Task: estimate the HSE06 hybrid DFT result for KNaCu2Se2 (P-3m1).
Answer: formation energy -0.8 eV/atom

Q: What does HLE17 give for MgZrO3 (R-3)?
A: The calculated smallest direct gap is 4.983 eV.

Task: estimate the GGA-PBEsol result for GaY (Cmcm, No. 63).
Answer: lowest optical phonon at the zone centre (negative if imaginary) 97.83 cm⁻¹

Task: estimate the MACE-MPA-0 (machine-learned potential) result for V4WRu (P4/mmm).
Answer: formation energy -0.2 eV/atom

Q: What does PBEsol+D3(BJ) give for In2AgAsS2 (I-4m2, No. 119)?
A: The volume is 24 Å³/atom.

Task: estimate the GFN1-xTB (tight binding) result for ordered Ga0.5Al0.5As0.25P0.5Sb0.25 (Cmm2, No. 35).
Answer: shear modulus (Hill average) 29.91 GPa, Young's modulus (Hill average) 78.11 GPa, highest zone-centre vibration of the computed cell 379.4 cm⁻¹, energy of mixing from Ga2Al2As3Sb and Ga2Al2P3Sb in the Cmm2 structure -8.431 meV/atom, Poisson's ratio (Hill average) 0.306 and Vickers hardness (empirical estimate) 4.516 GPa

Q: What does GGA-PBEsol give for Au2CuSb2Sn (R3m, No. 160)?
A: The density is 9.984 g/cm³, the mean distance to the nearest neighbour is 2.718 Å, the lattice constant a is 4.471 Å, the lattice constant c is 23.63 Å and the mean distance from the Sb site to its first shell of neighbours is 3.042 Å.

Q: What does AM05 give for hexagonal CdS (under uniaxial strain of +2% in the [0001] direction, other dimensions fixed) (remark: without LO-TO splitting)?
A: The highest zone-center phonon is 282 cm-1.
When CdS (F-43m) is measured, the highest zone-centre phonon is 246 cm⁻¹ (film, 4.1 nm, 100 K, in situ resonant Raman).

Q: What does r2SCAN meta-GGA give for Sc2LaSi3 (P4/mmm, No. 123)?
A: The density is 4.317 g/cm³, the mean distance to the nearest neighbour is 2.747 Å, the lattice constant a is 3.622 Å, the lattice constant c is 9.178 Å and the mean distance from the Si site to its first shell of neighbours is 3.143 Å.

Q: What does r2SCAN50 give for InIrTaLi (F-43m, No. 216) (at the lattice parameters of LiTaIrAl)?
A: The calculated smallest direct gap is 4.197 eV.

Task: estimate the vdW-DF2 result for TiCrSiC3 (P3m1, No. 156).
Answer: volume 12 Å³/atom

Q: What does SevenNet-0 (machine-learned potential) give for NbTaHfC3 (Imm2, No. 44) (under uniaxial strain of -1.5% in the [100] direction, other dimensions fixed) (remark: without LO-TO splitting)?
A: The highest zone-center phonon is 588 cm-1.

Task: estimate the HSE06 hybrid DFT result for Pt3Cd2Si (R-3m, No. 166).
Answer: lowest optical phonon at the zone centre (negative if imaginary) -43.24 cm⁻¹

Task: estimate the PET-OMAD-S (machine-learned potential) result for ordered SnTe0.25Se0.25S1.5 (R3m, No. 160).
Answer: volume 24 Å³/atom

Task: estimate the LDA (VWN) result for Ru3Nb2La (P4/mmm, No. 123) (+2.4% (100) biaxial strain).
Answer: density of states within about 0.2 eV of the Fermi level 0.717 states/eV per atom

Q: What does HSEsol give for MoKCs2F6 (Fm-3m, No. 225)?
A: The magnetic moment is 0.3 μB/atom.

Task: estimate the PET-OMAD-S (machine-learned potential) result for GePb2Te3 (P-3m1, No. 164) (at a pressure of 2 GPa).
Answer: volume 29 Å³/atom

Task: estimate the PET-OMat-S (machine-learned potential) result for CoPdNi4 (Cmmm).
Answer: formation energy 0.0 eV/atom

Task: estimate the optB88-vdW result for AuKTe (F-43m, No. 216).
Answer: lowest optical phonon at the zone centre (negative if imaginary) 10.98 cm⁻¹

Q: What does r2SCAN meta-GGA give for Al3Co2Ag (P4/mmm, No. 123)?
A: The formation energy is -0.4 eV/atom.

Q: What does GGA-PBEsol give for Ni2CuAl (I4/mmm) (+1% biaxial strain in the (001) plane, other dimensions held)?
A: The lowest optical phonon at the zone centre (negative if imaginary) is 189.4 cm⁻¹.

Q: What does CHGNet 0.3.0 (machine-learned potential) give for NiYB2 (Amm2, No. 38) ([100] axis strained uniaxially by +1.5%)?
A: The lowest optical phonon at the zone centre (negative if imaginary) is 102.8 cm⁻¹.

Task: estimate the HSE06 hybrid DFT result for Nb2TiSi6 (C222, No. 21) (remark: doubtful: it includes the strain energy of another functional's geometry).
Answer: formation energy -0.6 eV/atom

Task: estimate the optPBE-vdW result for AlZn3Rh4 (I4/mmm, No. 139).
Answer: density of states within about 0.2 eV of the Fermi level 0.431 states/eV per atom